Simulation summary

crystal & symmetry & case & functional & remark & result & lab value \\
\hline
ReTiSi & P-62m, hexagonal & (10-10) facet, film 13.7 angstroms in thickness & PBE & doubtful: it includes the strain energy of another functional's geometry & surface energy γ 2.92 J/m2 & - \\
Al2CoMn & P4/mmm, tetragonal & - & PBE & - & V/N 12.2 A^3/atom & - \\
AlInPAs & Pm & - & PBEsol & - & V/N 24.0 A^3/atom & - \\
tin carbide & P63mc, hexagonal & nitrogen dopant on a carbon site (site 2 of 3), substituted fraction x = 1/24 & PBE & doubtful: it includes the strain energy of another functional's geometry & substitution energy E_sub -0.36 eV & - \\
AgNiY2Mg & Cmmm, orthorhombic & - & LDA & - & V/N 20.7 A^3/atom & - \\
NbVO4 & F222, orthorhombic & - & r2SCAN & - & unit-cell parameter a 5.485 Å; lattice parameter b 5.486 Å; lattice constant c 9.697 Å; density 4.731 g cm⁻³; mean nearest-neighbour distance 1.978 Å; average nearest-neighbor distance around Nb (CN = 6) 1.983 Å & - \\
ZnMg3O4 & R-3m, rhombohedral & (11-20) facet, film 7.5 angstroms in thickness & LDA & - & CBM depth below vacuum 3.72 eV & - \\
Co2LaAs2 & I4/mmm, tetragonal & (101) facet, film 3.8 angstroms in thickness & PBE & - & density of states N(E) averaged over approximately E_F ± 0.2 eV 0.915 states/eV per atom; electron spin polarization in an energy window around E_F -66.80 %; maximum site-projected spin moment 0.487 Bohr magnetons & - \\
gallium(III) telluride & Cc, monoclinic & (010) facet, film 19.3 angstroms in thickness & PBE+D3 & doubtful: it includes the strain energy of another functional's geometry & surface energy γ 0.46 J/m2 & - \\
Hf3S5Se & Cm, monoclinic & sheet, layer count 1 & PBE+D3(BJ) & doubtful & conduction-band effective mass 0.40 m_e & - \\
Sn4Se5S3 & - & sheet & RPBE+D3 & doubtful & CBM depth below vacuum 5.24 eV & - \\
Al5Zn2 & C2/m, monoclinic & - & PBE & - & V/N 16.2 A^3/atom & - \\
Al2GaPAs2 & P3m1, trigonal & (11-20) facet, film 5.9 angstroms in thickness & PBE+D3(BJ) & - & CBM depth below vacuum 5.02 eV & - \\
AlAgRuTi & F-43m, cubic & (110) facet, film 6.6 angstroms in thickness & PBE & - & density of states N(E) averaged over approximately E_F ± 0.2 eV 0.756 states/eV per atom & - \\
TiHfSiGe & Pm, monoclinic & - & rev-vdW-DF2 & doubtful: it includes the strain energy of another functional's geometry & heat of formation -0.70 eV per atom & - \\
gallium arsenide & - & - & PBEsol & - & unit-cell parameter a 5.690 Å & a = 5.654 Å (zincblende) \\
MoHfAs2 & Imm2, orthorhombic & (010) facet, film 5.3 angstroms in thickness & r2SCAN & doubtful: it includes the strain energy of another functional's geometry & surface energy γ 2.12 J/m2 & - \\
MoTiSe2Te2 & P3m1 & P substituting for Se (next to 3 Ti), 1 in 8 & vdW-DF-cx & - & density of states N(E) averaged over approximately E_F ± 0.4 eV 0.367 states/eV per atom & - \\
EuGe2-type calcium disilicide & - & (11-20) facet, film 7.8 angstroms in thickness & PBE+D4 & doubtful: it includes the strain energy of another functional's geometry & surface energy γ 0.91 J/m2 & - \\
chalcopyrite magnesium silicon arsenide & I-42d, tetragonal & neutral lithium interstitial, 32-atom supercell, elemental reference states & optB88-vdW & doubtful: it includes the strain energy of another functional's geometry & E_f 0.57 eV & - \\
gamma-lithium aluminate & - & (001) facet, film 9.4 angstroms in thickness & PBEsol & - & mean nearest-neighbour distance 1.767 Å; z_max − z_min of the slab's atomic positions 8.039 Å; minimum nearest-neighbour distance 1.671 Å & - \\
Pb2OFCl & Cmme, orthorhombic & (110) facet, film 10.6 angstroms in thickness & PBEsol & - & CBM depth below vacuum 3.05 eV & - \\
Ga2In2P3As & R3m, rhombohedral & neutral missing indium atom (next to 4 P), 32-atom simulation cell & PBEsol & doubtful & total magnetization of the cell 0.185 Bohr magnetons; maximum site-projected spin moment 0.044 Bohr magnetons & - \\
pentalithium aluminate & Pmmn, orthorhombic & - & PBEsol & - & V/N 9.3 A^3/atom & volume = 9.36 Å³/atom (diffraction) \\
Pt2MoSi3 & Pmc21, orthorhombic & neutral platinum-on-molybdenum antisite defect, 24-atom simulation cell & PBEsol & - & density of states N(E) averaged over approximately E_F ± 0.4 eV 0.240 states/eV per atom & - \\
phi-In2Ag & I4/mcm, tetragonal & (101) facet, film 11.1 angstroms in thickness & PBE & - & workfunction 3.97 eV & - \\
V2NbTaO10 & Pm, monoclinic & - & LAK & doubtful: it includes the strain energy of another functional's geometry & formation energy referenced to the Pm phases of Ta3NbO10 and NbV3O10 13.93 meV/atom & - \\
Zn2SeS & P-4m2, tetragonal & - & SevenNet-l3i5 (machine-learned potential) & - & V/N 21.9 A^3/atom & - \\
Sn2SSe & R-3m, rhombohedral & (11-20) facet, film 8.3 angstroms in thickness & PBE & - & CBM depth below vacuum 3.73 eV & - \\
ZnCdMgO3 & P3m1, trigonal & nitrogen dopant on an oxygen site (site 5 of 6), substituted fraction x = 1/18 & PBEsol & - & substitution energy E_sub 4.77 eV & - \\
HfTiGe2 & Amm2 & (010) surface, 7.7 Å film & LDA & - & theoretical band gap 0.00 eV & - \\
Ga3AlLi4O8 & P1, triclinic & - & SevenNet-l3i5 (machine-learned potential) & - & G_Hill 46.90 GPa; VRH Young's modulus 118.9 GPa; ω_max(Γ) of the simulation cell 730.1 cm⁻¹; formation energy referenced to the Pna21 phases of LiGaO2 and LiAlO2 2.474 meV/atom; ν_VRH 0.267; longitudinal wave speed c_L in a polycrystal 6.331 km s⁻¹ & - \\